Calculated properties

* AlB2 (P6/mmm), biaxial ε∥ = +2.25%, (10-10) plane: DFT (PBEsol) (remark: without LO-TO splitting) highest phonon wavenumber at q = 0 (without LO–TO splitting) 975 cm^-1; vs expt.: unstrained AlB2 (hexagonal AlB2-type, P6/mmm): highest zone-centre phonon 980 cm⁻¹ (Raman scattering)
* SrHfBi2Sb4 (P4/mmm), under 4 GPa pressure: DFT (PBEsol) (remark: doubtful: the k-mesh, or the interpolation on it, may be too coarse) N(EF) 0.744 states/eV per atom
* In2ScAl2N5 (R3m): DFT (PBE) electron effective mass 0.19 m0
* Nb2WMoS6Se2, ultrathin sheet: MS2 vacuum work function 6.06 eV
* Na4Ag4SeSTe2 (I4mm), biaxial ε∥ = +1.2%, (001) plane: PET-OMat-S+D3(BJ) (machine-learned potential) cell volume per atom 22.5 Å3/atom
* Mg6LuSc (P-6m2): DFT (PBE) (remark: doubtful; without LO-TO splitting) highest phonon wavenumber at q = 0 (without LO–TO splitting) 405 cm^-1
* wurtzite AlAs: DFT (PBEsol) Debye temperature (elastic) 373.9 K; vs expt.: AlAs (sphalerite, F-43m): Debye temperature 400 K
* In3GaSe4 (I-42m): DFT (r2SCAN) cell volume per atom 27.2 Å3/atom
* InAsO4 (Cmcm): SevenNet-0 (machine-learned potential) cell volume per atom 13.8 Å3/atom
* Li2VNbO6 (Fm-3m): HSE03 calculated Eg^dir 1.482 eV
* Ga2SeS (P3m1): PBE+D3(BJ) calculated band-gap energy 1.00 eV
* Ba2ScTaO6 (Pmm2): rSCAN calculated Eg^dir 1.912 eV; vs expt.: Ba2ScTaO6 (Fm-3m): band gap 4.66 eV (powder, diffuse reflectance)
* ZrSiC2 (P6_3mc), -0.75% [0001] uniaxial strain: HSE06@PBE calculated band-gap energy 1.62 eV
* HfZrW2Cr2 (Imm2): SevenNet-0 (machine-learned potential) minimum optical phonon frequency ω_min at the Γ point (imaginary modes negative) 64.82 cm^-1
* CrGa2B2 (Imm2): PET-OMat-S (machine-learned potential) cell volume per atom 11.7 Å3/atom
* Re4SSe5Te2 (Pm): DFT (PBE) near-Fermi-level density of states (DOS, window half-width ≈ 0.4 eV) 0.299 states/eV per atom